Simulation summary

1. SrScAg₂Ga₂ (P-3m1, trigonal), +2.25% uniaxial deformation along [0001]: optB86b-vdW volume 22 Å³ per atom
2. W2Nb2C3 (C2/m): PET-MAD-S 1.6 (machine-learned potential) (remark: without LO-TO splitting) top optical phonon 691 cm⁻¹
3. TiAu₂ (P6/mmm, hexagonal): MACE-MPA-0 (machine-learned potential) volume 17 Å³ per atom [experimental value: TiAu2 (I4/mmm): volume 16.74 Å³/atom (diffraction)]
4. silver tetrathiophosphate (Pmn2₁, orthorhombic), strained +2.25% in shear between [001] and [010]: r²SCAN mean electron mass 0.25 electron masses
5. cesium tetrathioarsenate (I-43m, cubic): r²SCAN energy of formation -1.0 eV per atom
6. C₁₆H₂₂Br₆F₂N₂Si (P-1, triclinic): SevenNet-l3i5+D3(BJ) (machine-learned potential) (remark: without LO-TO splitting) top optical phonon 3188 cm⁻¹
7. TiAgZn₂ (Fm-3m, cubic): vdW-DF-cx density of states within about 0.2 eV of the Fermi level 0.607 states/eV per atom, mean Fermi velocity 3.422 10⁵ m/s, shear modulus (Hill average) 49.38 GPa, Young's modulus (Hill average) 130.2 GPa, elastic constant C11 143.7 GPa, elastic constant C12 106.9 GPa
8. CaCrRh₂ (P4/mmm, tetragonal), P = 9 GPa: PBEsol+SOC density of states within about 0.2 eV of the Fermi level 0.789 states/eV per atom, largest spin moment on one atom 1.757 μB, largest orbital moment on one atom, in size 0.026 μB
9. C₁₂H₁₆Cl₂AuN₄O₂ (P-1, triclinic): GAM (remark: doubtful: the average over energy may be far from the value at the Fermi level itself, and can even change the other way) density of states within about 0.4 eV of the Fermi level 0.074 states/eV per atom
10. barium digermanide (P6/mmm, hexagonal): GGA-PBEsol density 5.705 g/cm³, mean distance to the nearest neighbour 2.888 Å, lattice constant a 4.463 Å, lattice constant c 4.768 Å, shortest distance from Ba to another atom 3.511 Å [experimental value: BaGe2 (orthorhombic BaSi2 type, Pnma): density 5.14 g/cm³]
11. C₇H₁₁NO₄ (P2₁, monoclinic), P = 4 GPa: HSE06+D3(BJ) calculated band gap 6.1 eV
12. ZrTaGaC (P3m1): r2SCAN+rVV10 density of states within about 0.4 eV of the Fermi level 0.307 states/eV per atom